DFT results

We ran HSE06 on intermetallic MgAuZn2 in No. 139 and found that its cell volume per atom is 16.0 Å^3/atom.

When rock-salt BaO in No. 225 (P = 2 GPa) is calculated with r2SCAN, the average lattice thermal conductivity at room temperature is 4.909 W/mK and the directionally averaged lattice thermal conductivity at room temperature without isotope scattering is 4.920 W/mK. Experimentally, BaO (Fm-3m) at ambient pressure has a thermal conductivity of 2.3 W/(m K) (300 K).

We ran PBEsol on Al3GaInScP6 in No. 143 and found that its mh* (harmonic average over directions) is 0.742 m_e, its Hill-averaged shear modulus GH is 28.57 GPa, its VRH Young's modulus is 76.41 GPa, its maximum zone-centre phonon frequency ω_max of the modelled cell is 405.2 cm^-1, its mixing energy relative to In2GaAl3P6 and Sc2GaAl3P6 in the P31m structure is 2.274 meV/atom and its isotropic Poisson ratio (VRH) is 0.337.

When PtZrSSe3 in No. 156 (under biaxial strain of +2.25% in the (0001) plane, other dimensions fixed) is calculated with LDA (remark: doubtful: the gap is so narrow that the bands may be crossed or inverted), the calculated direct gap Eg,dir is 0.543 eV.

When Sc3Ru2Tl in P4/mmm (on the lattice of Sc3Ru2Al) is calculated with PBEsol (remark: without LO-TO splitting), the highest optical phonon frequency at Γ is 338 cm^-1.

We ran PBEsol on intermetallic ScCu2Zn in No. 225 (same cell size and shape as ScAu2Zn) and found that its DOS within ~0.2 eV of EF is 0.697 states/eV per atom, its average band velocity magnitude at EF is 4.725 10⁵ m/s, its polarization-averaged intraband plasma energy is 5.303 eV and its direction-averaged ρλ is 9.595 10⁻¹⁶ Ω m².

We ran rVV10 on InSnTe3 in P-31m (remark: without LO-TO splitting) and found that its highest optical phonon frequency at Γ is 187 cm^-1.

When intermetallic TaPd4 in No. 87 is calculated with MACE-MPA-0 (machine-learned potential), the C44 is 102.5 GPa, the isotropic Poisson ratio (VRH) is 0.340, the vL (polycrystal) is 4.669 km s⁻¹, the polycrystalline transverse sound velocity is 2.300 km s⁻¹ and the Debye characteristic temperature from elastic data is 307.8 K.

When indium silver arsenide (InAgAs2) in No. 10 is calculated with PBEsol, the DOS within ~0.2 eV of EF is 0.370 states/eV per atom, the polarization-averaged intraband plasma energy is 6.006 eV and the direction-averaged ρλ is 12.66 10⁻¹⁶ Ω m².

When calcium magnesium bismuth bromide (CaMgBiBr) in No. 166 (same cell size and shape as CaMgBiI) is calculated with PET-MAD-S 1.6+D3(BJ) (machine-learned potential), the wavenumber of the lowest-lying optical phonon at the Brillouin zone centre (negative if imaginary) is 33.81 cm^-1.

We ran r2SCAN on magnesium selenide (MgSe) in No. 160 and found that its static k value is 6.7.

We ran PBEsol on zirconium indium arsenide (Zr2InAs) in No. 160 and found that its cell volume per atom is 21.8 Å^3/atom.